First-principles data

Zn5CdTe6 [P31m] by bond-order (force field) → atomic volume 28.4 Å3/atom
NbPt [P4/mmm] by DFT-PBEsol → atomic volume 15.8 Å3/atom
RbK2AgO2 [I4/mmm] by PET-OMat-S (machine-learned potential) → atomic volume 24.2 Å3/atom
FrGaS2 [C2/c] by MS1 → atomic volume 33.8 Å3/atom
ordered InGaS2.5Se0.5 [C2] by DFT (LDA) → atomic volume 20.1 Å3/atom
chalcopyrite ZnGeAs2 by PBE0 → atomic volume 22.7 Å3/atom; vs observed: volume 22.40 Å³/atom (diffraction)
zinc-blende BeTe by rSCAN → atomic volume 22.6 Å3/atom
AuCuGa2TeSe3 [Cm] by PET-MAD-S 1.6+D3(BJ) (machine-learned potential) → atomic volume 24.0 Å3/atom